crystal  space group  case  experimental value  functional  remark  result
Cs2AgVS4  Fddd  -  -  SCAN  -  ΔH_f -1.17 eV/atom
FeSiO3  Pbca  -  a = 5.237, b = 18.418, c = 9.078 Å (297 K, diffraction, on the paper's own axes)  rev-vdW-DF2  it relaxed far from the starting structure  lattice parameter a 5.313 angstrom; cell length b 19.046 angstrom; c-axis length 8.776 angstrom
pyrochlore Sn2Ta2O7  -  at the r²SCAN equilibrium geometry  -  G₀W₀@HSE06  -  computed band gap E_g 2.82 eV
orthorhombic PdS2  Pbca  -  volume 18.99 Å³/atom (diffraction)  PBEsol  -  volume 18.9 Å³/atom
SrMgSnSe4  Fdd2  -  -  BLYP  -  ΔH_f -1.16 eV/atom
monoclinic Bi2O3  -  -  formation enthalpy -573.9 kJ/mol  revTPSS  -  ΔH_f -1.24 eV/atom
rocksalt YS  -  -  longitudinal speed of sound 5.79 km/s (from the elastic constants, on a single crystal), transverse speed of sound 3.181 km/s (single crystal, isotropic average of ultrasonic single-crystal elastic constants), Debye temperature 358 K (single crystal, calorimetric, low-temperature specific heat)  r2SCAN+D3  -  compressional wave velocity v_p 5.95 km s⁻¹; transverse elastic wave velocity 3.22 km s⁻¹; characteristic Debye temperature Θ 367 K
BaHo2CuO5  Pnma  -  -  PBE0  4f moments left out  Cu spin moment 0.71 μ_B
1T-VSe2  P-3m1  -  -  PBE+U  -  volume 24.4 Å³/atom
orthorhombic LaScO3  -  -  a = 5.794, b = 8.095, c = 5.678 Å (295 K, on the paper's own axes)  rVV10  -  lattice parameter a 5.851 angstrom; cell length b 8.161 angstrom; c-axis length 5.723 angstrom
α-MnMoO4  -  -  formation enthalpy -290.7 kcal/mol, or -2.101 eV/atom (298 K)  optB88-vdW  -  ΔH_f -2.05 eV/atom
Tl4CdI6  P4/mnc  -  a = 9.231, c = 9.595 Å (293 K, diffraction)  HSE06  -  lattice parameter a 9.449 angstrom; c-axis length 9.922 angstrom
B2 CoAl  Pm-3m  -  -  BLYP  -  volume 11.9 Å³/atom
filled skutterudite CaFe4Sb12  -  -  -  optB88-vdW  -  compressional wave velocity v_p 4.46 km s⁻¹; transverse elastic wave velocity 2.56 km s⁻¹; characteristic Debye temperature Θ 295 K
red bronze KMo3O9  -  -  volume 13.59 Å³/atom (diffraction)  PBE+U  -  volume 15.1 Å³/atom
A15 Nb3Al  Pm-3n  -  a = 5.186 Å (cubic)  PBE  -  lattice parameter a 5.197 angstrom
C14 HfAl2  -  -  -  RPBE  -  ΔH_f -0.43 eV/atom
ThOS  P4/nmm  -  a = 3.963, c = 6.746 Å (PbFCl type)  rVV10  -  lattice parameter a 4.011 angstrom; c-axis length 6.843 angstrom
Bi2Mo2O9  P2_1/c  -  -  PBE  -  lattice parameter a 12.038 angstrom; cell length b 10.992 angstrom; c-axis length 17.099 angstrom; unit cell parameter beta 134.51 deg
TaCl3  C2/m  -  TaCl3 (phase not stated): formation enthalpy -553.5 kJ/mol (298 K)  r2SCAN  -  ΔH_f -1.44 eV/atom
danburite (CaSi2B2O8)  -  -  -  PBE  -  clamped-ion dielectric permittivity ε(∞) 2.82
ReB4  P6_3/mmc  -  -  r2SCAN+D4  -  ΔH_f -0.21 eV/atom
orthorhombic SnSe  Pnma  -  shear modulus 16 GPa (α), Young's modulus 39 GPa (α), Poisson's ratio 0.22 (α)  PBE  -  orientation-averaged shear modulus G 14.6 GPa; isotropic modulus of elasticity E 36.2 GPa; aggregate Poisson's ratio 0.239; elastic constant C11 39.5 GPa; elastic constant C12 6.8 GPa; elastic constant C13 11.4 GPa
orthorhombic SiP  Cmc21  -  formation enthalpy -61.9 kJ/mol (298 K)  r2SCANh  -  ΔH_f -0.19 eV/atom